MgZnSe2 (P-6m2) by PBEsol → polycrystalline shear modulus in the Voigt-Reuss-Hill approximation 17.59 GPa, Hill-averaged Young's modulus 47.83 GPa, C11 86.03 GPa, C12 65.04 GPa, C13 35.53 GPa, C33 75.78 GPa
IrS2 (iridium disulphide) (R-3m, rhombohedral) by LDA → ⟨v_F⟩ 2.974 10⁵ m/s
cubic antiperovskite Sr3SiO (Pm-3m, cubic) by HSE06 → average volume per atom 25.6 Å³ per atom; vs measured: Sr3SiO (Pnma): volume = 25.54 Å³/atom (diffraction)
Mg4AuCu2Al (C2/m, monoclinic), +2.25% shear, axes [100] and [010] by HSE06 (remark: doubtful) → ΔE vs. the undeformed cell 1.027 meV per atom, shear stress τ 0.820 GPa
ZrSeTe (I2_12_12_1, orthorhombic), uniaxially strained by +0.5% along [010] by M06-2X → calculated direct band gap 4.213 eV, median ħω of optical transitions 6.884 eV
ScCo2Sn (P4/mmm), P4/mmm order with 33% unlike pairs by r2SCAN → density of states N(E) averaged over approximately E_F ± 0.4 eV 0.435 states/eV per atom, degree of spin polarisation around E_F 11.48 %, largest atomic spin magnetic moment 1.044 Bohr magnetons; vs measured: ScCo2Sn (Fm-3m): ordered moment = 0.55 μB (for Co, magnetization at 5 K)
Zr2Nb2CN3 (Imm2) by r2SCAN → density of states N(E) averaged over approximately E_F ± 0.2 eV 0.461 states/eV per atom
Eu3SnZnTe5 (R3m, rhombohedral), (0001) plane strained biaxially by +3% by HSE06 → largest atomic spin magnetic moment 6.972 Bohr magnetons
SiGe7 (P-4m2), at 3 GPa by GFN1-xTB (tight binding) → average volume per atom 23.1 Å³ per atom
ordered GaInTe2.5Se0.5 (P1, triclinic) by r2SCAN → average volume per atom 33.3 Å³ per atom
ScTaO4 (scandium orthotantalate) (Cmmm, orthorhombic), uniaxially strained by +2% along [010] by LDA → calculated direct band gap 2.552 eV
Ga4B3N6As (R3m) by PET-OMat-S (machine-learned potential) → C11 74.80 GPa, C12 336.2 GPa, C13 92.56 GPa, C33 421.6 GPa, C44 -4.55 GPa